Simulation summary

MgZnO2 (space group P3m1), +1.5% uniaxial strain along [0001]
functional: PBEsol+D3
average volume per atom: 11.9 Å^3/atom

cubic gallium monophosphide, at 0.5 GPa
functional: PET-OMat-S (machine-learned potential)
average volume per atom: 20.7 Å^3/atom
experimental value: GaP (F-43m) at ambient pressure: volume 20.24 Å³/atom (diffraction)

rock salt titanium(III) nitride, at 4.5 GPa
functional: MEAM (force field)
average volume per atom: 9.4 Å^3/atom
experimental value: TiN (Fm-3m) at ambient pressure: volume 9.51 Å³/atom (diffraction)

fluorite cadmium difluoride, +0.8% biaxial strain in the (001) plane
functional: DFT-PBEsol
average volume per atom: 13.1 Å^3/atom
experimental value: unstrained CdF2 (Fm-3m): volume 13.03 Å³/atom (diffraction)